La4ZrSi2O12 (R-3) (-2.4% biaxial strain in the (0001) plane) was studied in r2SCAN, where its volume equals 11 Å3/atom.
Within r2SCAN, intermetallic CoCu (P-6m2) is found to have a volume of 11 Å3/atom.
tin lead silicide (Sn4Pb9Si3) (P3m1) was studied in MACE-MPA-0 (machine-learned potential), where its volume equals 36 Å3/atom.
Within PET-OMAD-S (machine-learned potential), Y2NF2Br (P-6m2) (at 4.5 GPa) is found to have a volume of 17 Å3/atom.
intermetallic IrCuAl6 (P-6m2) (at 10 GPa) was studied in revPBE, where its volume equals 15 Å3/atom.
scandium copper chromium sulfide (ScCuCr2S4) (P4/mmm) (at 2.5 GPa) was studied in MACE-MPA-0 (machine-learned potential), where its volume equals 16 Å3/atom.
cadmium magnesium oxide (Cd3Mg4O7) (Imm2) (-0.5% uniaxial strain along [010]) was studied in PBEsol, where its volume equals 14 Å3/atom.
Within PBEsol, intermetallic RuRhGa2 (Fm-3m) is found to have a volume of 13 Å3/atom.
Within PBEsol, CrTiN2 (R-3m) is found to have a volume of 9 Å3/atom.
Within LDA, Cd3ZnSe4 (Cm) is found to have a volume of 26 Å3/atom.
Within PBE, CoPt2Ni2Si4 (P3m1) (-1% uniaxial strain along [0001]) is found to have a volume of 14 Å3/atom.
Within PET-OMat-S (machine-learned potential), scandium indium aluminum nitride (Sc2In3AlN6) (Cm) is found to have a volume of 12 Å3/atom.
Within SevenNet-0 (machine-learned potential), barium sodium ruthenium oxide (Ba2NaRuO6) (Fm-3m) is found to have a volume of 15 Å3/atom.
cubic BaSnO3 (Pm-3m) was studied in PBEsol, where its volume equals 14 Å3/atom. Experimentally, it has a volume of 13.87 Å³/atom (diffraction).
cubic strontium stannate was studied in PBEsol, where its volume equals 13 Å3/atom. As measured, SrSnO3 (Pnma) has a volume of 13.07 Å³/atom (diffraction).
GeBi2Sb2Se7 (P3m1) was studied in rev-vdW-DF2, where its volume equals 27 Å3/atom.
Ge2As2STe4 (Cm) was studied in PET-OMAD-S (machine-learned potential), where its volume equals 26 Å3/atom.
Sn5SSe2Te2 (Imm2) (+3% biaxial strain in the (100) plane) was studied in PBE, where its volume equals 32 Å3/atom.
Within PET-OMat-S (machine-learned potential), B2 nickel monoaluminide (at 4 GPa) is found to have a volume of 12 Å3/atom. When NiAl (Pm-3m) at ambient pressure is measured, the volume is 11.96 Å³/atom (diffraction).
tantalum tungsten nitride (Ta3W3N4) (P4mm) was studied in PBEsol, where its volume equals 11 Å3/atom.
indium aluminum telluride (InAlTe3) (P63/mmc) was studied in PET-OMat-S (machine-learned potential), where its volume equals 32 Å3/atom.
ordered W0.5Mo0.5 (Cmmm) (+2% biaxial strain in the (010) plane) was studied in EAM (force field), where its volume equals 16 Å3/atom.
Within PBE+D3, magnesium antimonide (Pn-3m) is found to have a volume of 29 Å3/atom. When Mg3Sb2 (P-3m1) is measured, the volume is 26.18 Å³/atom (diffraction).
barium vanadium fluoride (BaVF5) (Pmma) was studied in PBE+U, where its volume equals 16 Å3/atom.